We ran r²SCAN on β-AlLi and found that its electron-phonon coupling constant λ is 0.222 and its electrons' mean free path at 300 K is 15.59 nm.
We ran GGA-PBEsol on Ga2SbN (#115) and found that its density is 6.068 g/cm³, its mean distance to the nearest neighbour is 2.186 Å, its mean distance from Sb to its 4 nearest neighbours is 2.753 Å and its mean distance from N to its 4 nearest neighbours is 1.997 Å.
When B3 AlP (+1.6% equibiaxial strain in (110)) is calculated with GW (G0W0 from LDA), the calculated band gap is 2.26 eV. Experiment gives unstrained AlP (F-43m) a band gap of 2.45 eV (300 K, indirect absorption edge).
We ran r²SCAN on TiRu2Ta (P4/mmm) and found that its formation energy is -0.61 eV per atom.
We ran GGA-PBEsol on GaAuPdSb (#156) (lattice fixed to that of PdAuSnSb) and found that its calculated band gap is 0.00 eV.
When Al4PAsSb2 (#121) is calculated with GGA-PBEsol, the bulk modulus is 64 GPa.
When altaite (PbTe) is calculated with GGA-PBEsol, the birefringence (extraordinary less ordinary index) is 0.000.
We ran PET-OMat-S (machine-learned potential) on Al2InNAs2 (#119) and found that its bulk modulus is 80 GPa.
We ran r²SCAN on NbZrC (#160) and found that its formation energy is -0.63 eV per atom.
When MgO (under 6 GPa pressure) is calculated with GGA-PBEsol, the shear modulus (Hill average) is 138.4 GPa, the Young's modulus (Hill average) is 331.2 GPa, the elastic constant C11 is 345.5 GPa, the elastic constant C12 is 99.90 GPa and the elastic constant C44 is 150.0 GPa. In experiments on MgO (Fm-3m) at ambient pressure, the shear modulus is 131 GPa, the C12 is 95.36 GPa and the C44 is 155.8 GPa (single crystal, 300 K). In experiments on MgO (cubic, Fm-3m) at ambient pressure, the Young's modulus is 320 GPa. In experiments on MgO (rock salt, Fm-3m) at ambient pressure, the C11 is 297.9 GPa (single crystal, 300 K, Brillouin light scattering with XRD).
We ran GGA-PBE on MoH2 (#225) and found that its volume is 7.2 Å³ per atom.
We ran GGA-PBEsol on TiMoC2 (#164) and found that its formation energy is -0.23 eV per atom.
When In4SbP3 (#215) is calculated with mBJ, the electron effective mass is 0.10 electron masses.
When NiAs-type LaI is calculated with r²SCAN, the density of states within about 0.2 eV of the Fermi level is 0.480 states/eV per atom, the mean Fermi velocity is 3.752 10⁵ m/s, the shear modulus (Hill average) is 31.55 GPa, the Young's modulus (Hill average) is 76.51 GPa, the elastic constant C11 is 77.93 GPa and the elastic constant C12 is 25.41 GPa.
When PtTa2W (#123) is calculated with LDA, the density of states within about 0.2 eV of the Fermi level is 0.782 states/eV per atom and the mean Fermi velocity is 4.069 10⁵ m/s.
We ran PET-OMAD-S (machine-learned potential) on GaSc2N3 (#139) and found that its formation energy is -1.41 eV per atom.